Computed values

According to DFT (LDA), α-B (+1.5% [1-100] uniaxial strain) has an atomic volume of 7.1 Å3/atom. Experiment gives unstrained B (R-3m) a volume of 7.32 Å³/atom (diffraction).

According to SevenNet-l3i5 (machine-learned potential), Sn3Ge2 (#127) (+0.5% [110] uniaxial strain) has an atomic volume of 24.6 Å3/atom.

At the PW91 level, alpha-Bi shows an atomic volume of 37.2 Å3/atom. In experiments on Bi (R-3m), the volume is 34.99 Å³/atom (4 K, diffraction).

According to DFT (PBE), antiperovskite Fe3RhN (Pm-3m) (+1% biaxial strain in the (001) plane) has an atomic volume of 11.5 Å3/atom.

According to MACE-MPA-0 (machine-learned potential), GaInSeTe (#46) has an atomic volume of 29.5 Å3/atom.

At the DFT (PBEsol) level, CsHSO4 (P21/c) shows an atomic volume of 16.2 Å3/atom. Experimentally, CsHSO4 (P21/c) has a volume of 16.34 Å³/atom (diffraction).

According to GFN1-xTB (tight binding), Al2Ga5SbAs6 (#160) (under 2 GPa) has an atomic volume of 23.2 Å3/atom.

At the DFT (PBEsol) level, ZnSiO3 (#8) (+2% [001] uniaxial strain) shows an atomic volume of 10.0 Å3/atom. Experiment gives unstrained ZnSiO3 (C2/c) a volume of 11.05 Å³/atom (diffraction).

According to PBE+D3(BJ), rutile GeO2 (P42/mnm) has an atomic volume of 9.7 Å3/atom. When GeO2 (P42/mnm) is measured, the volume is 9.20 Å³/atom (diffraction).

At the PET-OMat-S (machine-learned potential) level, Hf2Ti2CrC5 (R-3m) (+1% biaxial strain in the (0001) plane) shows an atomic volume of 11.0 Å3/atom.

At the SevenNet-0 (machine-learned potential) level, SnMg2SiAs4 (#82) shows an atomic volume of 26.3 Å3/atom.

At the DFT (PBE) level, SnSi3O8 (#5) shows an atomic volume of 16.0 Å3/atom.

According to DFT (PBEsol), HfN (P63/mmc) (started as NiAs type) has an atomic volume of 11.8 Å3/atom. Experimentally, HfN (Fm-3m) has a volume of 11.53 Å³/atom (diffraction).

According to DFT (PBE), CdLi6Cl8 (#225) has an atomic volume of 19.1 Å3/atom.

According to DFT (PBE), CuErAs2 (#129) (remark: not the ground state) has an atomic volume of 18.9 Å3/atom. Measurements on it find a volume of 18.30 Å³/atom (293 K, diffraction).

At the GFN1-xTB (tight binding) level, Ge11Si (#8) shows an atomic volume of 24.2 Å3/atom.